Simulation summary

According to DFT-LDA, beta-MnO2 (space group P42/mnm) (-1.5% biaxial strain in the (001) plane, other dimensions held) has a computed band gap Eg of 0.0 eV. In experiments on unstrained MnO2 (P42/mnm), the band gap is 0.26 eV (powder).
At the DFT (PBEsol) level, W₂Li₂O₇ (space group P1̄, no. 2) shows a computed lowest direct bandgap of 3.609 eV. Measurements on W2Li2O7 (P-1) find an optical gap of 4.03 eV (powder, absorption onset in UV-Vis diffuse reflectance).
According to DFT (PBEsol), SnHf₂GeO₈ (space group Cmmm, no. 65) has a static εr of 19.
According to DFT-LDA, Ga₂PBi (space group R3m, no. 160) (uniaxial strain ∥ [0001]: -3%) has an average volume per atom of 24 Å3/atom.
At the BLYP level, InGaAl2N4 (space group P3m1) shows an orientationally averaged effective hole mass (harmonic average) of 0.703 m0.
At the DFT (PBE) level, Zn₂SeTe (space group P3m1, no. 156) (biaxially strained by -0.75% in the (112̄0) plane) shows an average volume per atom of 26 Å3/atom.
At the CHGNet 0.3.0 (machine-learned potential) level, AlInSb₂ (space group P4̄m2, no. 115) shows an average volume per atom of 33 Å3/atom.
According to DFT (PBE), TlBiTeSe (space group C2/m) has an average of the 6 shortest interatomic distances from the Te site of 3.296 Å.
At the r²SCAN+rVV10 level, lithium formate monohydrate (LiCH₃O₃) shows an average electron effective mass of 2.89 m0.
According to hybrid DFT (HSE06), NiKF₃ (space group P4/mmm, no. 123) has a net magnetization of 0.0 μ_B/atom.
According to DFT (PBE), Mg2ZnO3 (space group Immm) has a heat of formation of -2.2 eV/atom.
At the MACE-MPA-0 (machine-learned potential) level, ZrCdO₃ (space group Pm3̄m, no. 221) shows a bulk modulus B of 158 GPa.